PET-OMAD-S+D3(BJ) (machine-learned potential) gives MoW3S6Se2 (Cm) a shear modulus (Hill average) of 52.67 GPa, a Young's modulus (Hill average) of 129.7 GPa and a Poisson's ratio (Hill average) of 0.231.

PBE gives Cs2PdI2F4 (C2/m) (remark: doubtful: the cell may not be fully relaxed) a lattice constant a of 10.89 Å, a lattice constant c of 8.839 Å, a density of 4.044 g/cm³, a mean distance to the nearest neighbour of 2.412 Å, a shortest distance from Pd to its first shell of neighbours of 1.983 Å and a longest distance from Pd to its first shell of neighbours of 1.983 Å.

r²SCAN predicts that manganese antimonide (No. 194) (initially P63/mmc) has a net moment of 1.67 μB per atom. Measurements on it find a saturation moment per atom of 1.75 μB.

r²SCAN gives ordered In0.75Al0.25N (No. 6) (-0.75% (100) biaxial strain) a calculated band gap of 0.74 eV.

vdW-DF2 predicts that KScZr2O6 (No. 25) (pressure: 6 GPa) has a mean electron mass of 1.00 electron masses.

GLLB-SC predicts that an isolated sheet of ordered InSe0.75S0.25 has a mean electron mass of 0.23 electron masses.

rigid-ion Morse (force field) predicts that quartz (silica) (No. 154) has a bulk modulus of 38 GPa. When SiO2 (P3221) is measured, the bulk modulus is 37.7 GPa (α-quartz).

PBE+U gives Li2MnSbO4 (No. 31) an energy of formation of -1.98 eV per atom.